Simulation summary

compound  symmetry  system  functional  CBM effective mass [m_0]  experimental value
cubic SrTiO3  Pm-3m  +1.5% shear deformation between [001] and [110]  r²SCAN  0.60  SrTiO3 (Pm-3m): electron mass 1.8 mₑ (roughly, a density-of-states mass, at light doping, below 9 K, from the electronic specific heat, on Nb-doped single crystals)